Q: What does SCAN give for cubic Ru₂MnSi (Fm-3m, no. 225) (keeping the MnCo₂Si lattice)?
A: The total magnetic moment per atom is 0.75 μ_B/atom.

Task: estimate the PET-OMat-S (machine-learned potential) result for rhombohedral In₄PAsSb₂ (R3m, no. 160).
Answer: stiffness matrix element C44 17.97 GPa, νH 0.294, Vickers hardness predicted by an empirical model 3.035 GPa, polycrystalline P-wave velocity 3.635 km s⁻¹, aggregate shear-wave velocity VS 1.964 km s⁻¹ and θD^el 205.1 K

Task: estimate the DFT (PBEsol) result for hexagonal Fe₂TeSe (P-6m2, no. 187) (pressure: 3 GPa).
Answer: a 3.962 Å, length of lattice vector c 17.70 Å, calculated density 6.587 g cm⁻³, avg. NN distance rNN 2.337 Å and Fe-site bond distance averaged over the first neighbor shell 2.350 Å

Q: What does DFT (PBEsol) give for rhombohedral BiLiTe₂ (R3m, no. 160)?
A: The formation energy from the elements is -0.32 eV per atom.

Task: estimate the PET-OMat-S (machine-learned potential) result for rhombohedral In₃Ga₄Sb₇ (R3m, no. 160).
Answer: formation energy from the elements -0.11 eV per atom

Q: What does SevenNet-0+D3(BJ) (machine-learned potential) give for monoclinic SiGeCO₆ (P2, no. 3)?
A: The formation energy from the elements is -1.76 eV per atom.

Q: What does DFT (PBE) give for hexagonal GaV₁₂Er₂Ge₁₁ (P-6m2, no. 187)?
A: The a is 5.236 Å and the length of lattice vector c is 17.05 Å.

Task: estimate the SevenNet-l3i5 (machine-learned potential) result for cubic Zn₄Te₃Se (Pm-3m, no. 221) (remark: without LO-TO splitting).
Answer: maximum zone-center phonon frequency (no LO-TO splitting) 122 cm-1

Task: estimate the DFT (PBEsol) result for tetragonal CdZnMg₂O₄ (P-4m2, no. 115) (+2% strain along [110], no Poisson relaxation).
Answer: calculated lowest direct bandgap 1.256 eV

When ZnSiN2 (Pna21) is measured, a = 5.246, b = 6.28, c = 5.022 Å (powder XRD, on the paper's own axes).
Q: What does DFT (PBEsol) give for orthorhombic ZnSiN₂ (Pna2₁, no. 33) (under uniaxial strain of -3% in the [001] direction)?
A: The a is 5.275 Å, the lattice parameter b is 6.294 Å, the length of lattice vector c is 4.882 Å, the calculated density is 4.978 g cm⁻³, the avg. NN distance rNN is 1.811 Å and the smallest first-neighbour distance of zinc is 2.007 Å.

Task: estimate the r2SCAN meta-GGA result for cubic AuIr (Pm-3m, no. 221) (remark: doubtful).
Answer: avg. Fermi velocity vF 4.803 10⁵ m/s

Experiment gives GaSe (phase not stated) a formation enthalpy of -161.2 kJ/mol.
Task: estimate the rVV10 result for 2H beta-GaSe (remark: doubtful: it includes the strain energy of another functional's geometry).
Answer: formation energy from the elements -0.54 eV per atom

Q: What does PBE+D3(BJ) give for trigonal Zr₂HfS₅Se (P3m1, no. 156) (remark: without LO-TO splitting)?
A: The maximum zone-center phonon frequency (no LO-TO splitting) is 343 cm-1.

Task: estimate the revPBE result for rhombohedral Ge₄SnSiN₈ (R3m, no. 160) (under biaxial strain of -1% in the (0001) plane).
Answer: atomic volume 10.5 Å³/atom

Q: What does MACE-MPA-0 (machine-learned potential) give for SnPbSi6 (P-42m)?
A: The Hill shear modulus is 26.64 GPa, the VRH-averaged elastic modulus E is 70.30 GPa, the stiffness matrix element C11 is 91.12 GPa, the stiffness matrix element C12 is 47.86 GPa, the stiffness matrix element C13 is 52.87 GPa and the stiffness matrix element C33 is 94.05 GPa.

Q: What does AM05 give for hexagonal CoCu₂Se₃ (P-6m2, no. 187)?
A: The total magnetic moment per atom is 0.32 μ_B/atom.

Task: estimate the r2SCAN meta-GGA result for anti-NiAs-type NbN (remark: doubtful).
Answer: avg. Fermi velocity vF 4.554 10⁵ m/s

Q: What does DFT (PBEsol) give for monoclinic GaInSc₂O₆ (Cm, no. 8) (under biaxial strain of +2.4% in the (001) plane)?
A: The elastic strain energy is 9.123 meV atom⁻¹ and the mean in-plane stress σ∥ (positive = tensile) is 5.290 GPa.

Task: estimate the DFT (PBEsol) result for Zn2SSe (P3m1).
Answer: formation energy from the elements -0.72 eV per atom

Q: What does PBE+U give for monoclinic NiNa₄O₃ (Cc, no. 9)?
A: The maximum local spin moment is 1.630 μ_B.

In experiments on FeSrO3 (Pm-3m), a = 3.851 Å (cubic perovskite) and the density is 5.488 g/cm³ (perovskite, from unit-cell volume).
Task: estimate the DFT (PBEsol) result for cubic perovskite FeSrO₃.
Answer: a 3.792 Å, calculated density 5.829 g cm⁻³ and avg. NN distance rNN 2.053 Å

Task: estimate the vdW-DF result for trigonal ZrNbN₂ (P3m1, no. 156).
Answer: atomic volume 14.8 Å³/atom

Task: estimate the PET-OMAD-S+D3(BJ) (machine-learned potential) result for rhombohedral MgSiN₂ (R3m, no. 160) (keeping the MgGeN₂ lattice).
Answer: lowest Γ-point phonon frequency excluding acoustic modes (imaginary reported as negative) 203.2 cm-1

Task: estimate the PBE+D3(BJ) result for rhombohedral Al₂AsSb (R3m, no. 160) (+1.5% [1-100]/[0001] shear strain) (remark: without LO-TO splitting).
Answer: maximum zone-center phonon frequency (no LO-TO splitting) 362 cm-1

Task: estimate the SevenNet-0 (machine-learned potential) result for monoclinic Ni₃PdSiGe₃ (Pm, no. 6).
Answer: Hill shear modulus 29.83 GPa and VRH-averaged elastic modulus E 83.52 GPa

Q: What does GFN1-xTB (tight binding) give for SnSi2Ge3 (Imm2) (-2% uniaxial strain along [010])?
A: The atomic volume is 24.2 Å³/atom.

Task: estimate the WC result for Ba4BiAs (Cmcm) (+0.75% biaxial strain in the (100) plane).
Answer: calculated electronic band gap 0.00 eV

Q: What does DFT-LDA give for RuFe6 (C2/m) (-1.5% uniaxial strain along [010])?
A: The total magnetic moment per atom is 1.97 μ_B/atom.

Q: What does MACE-MPA-0 (machine-learned potential) give for orthorhombic InCuAg (Imma, no. 74) (remark: without LO-TO splitting)?
A: The maximum zone-center phonon frequency (no LO-TO splitting) is 229 cm-1.

Q: What does r2SCAN meta-GGA give for Li6Cr2O7 (P21/c)?
A: The maximum local spin moment is 1.990 μ_B.

Task: estimate the HSE06 hybrid DFT result for tetragonal TiZrSn₂O₆ (P4/mmm, no. 123).
Answer: calculated lowest direct bandgap 2.491 eV

Q: What does PET-MAD-S 1.6 (machine-learned potential) give for orthorhombic SnGe₂C₃ (Imm2, no. 44) (remark: without LO-TO splitting)?
A: The maximum zone-center phonon frequency (no LO-TO splitting) is 729 cm-1.